First-principles data

V3Mo (space group P4/mmm)
functional: GGA-PBEsol
average volume per atom: 13 Å3/atom

YRhPtZn (space group F-43m)
functional: GGA-PBEsol
average volume per atom: 17 Å3/atom

Ga3AlAsSb3 (space group Pmm2), under biaxial strain of +1.2% in the (100) plane
functional: HSE
average volume per atom: 28 Å3/atom

AgGeP (space group R3m)
functional: HSE
average volume per atom: 22 Å3/atom

NbMo2In9 (space group Fmmm)
functional: HSE
average volume per atom: 20 Å3/atom

CaNi4S2O6 (space group P-3m1)
functional: HSE03
average volume per atom: 13 Å3/atom

ZrTi2CuO (space group I4/mcm)
functional: SevenNet-l3i5 (machine-learned potential)
average volume per atom: 14 Å3/atom

RbZnSbI6 (space group P312)
functional: r²SCAN
average volume per atom: 45 Å3/atom

HfZrCSe (space group P-6m2)
functional: r²SCAN
average volume per atom: 16 Å3/atom

Pt2CoAl3 (space group P4/mmm), -1.5% uniaxial strain along [110]
functional: HSE
average volume per atom: 13 Å3/atom

CdHg3Zn4Te8 (space group P3m1)
functional: r²SCAN
average volume per atom: 32 Å3/atom

WAlO4 (space group Cmmm), under biaxial strain of +1% in the (001) plane
functional: HSE
average volume per atom: 10 Å3/atom
measured: unstrained WAlO4 (C2/m): volume = 9.78 Å³/atom (diffraction)

Mg3ZnO2S2 (space group C2)
functional: SevenNet-l3i5+D3(BJ) (machine-learned potential)
average volume per atom: 16 Å3/atom

TiPtCuAl (space group F-43m)
functional: BLYP
average volume per atom: 15 Å3/atom

SnSi4C5 (space group Imm2)
functional: HISS
average volume per atom: 11 Å3/atom

chlorine (space group P2_1/c), at 3 GPa
functional: HSE06+D3
average volume per atom: 24 Å3/atom
measured: Cl (Cmce) at ambient pressure: volume = 29.12 Å³/atom (160 K, diffraction)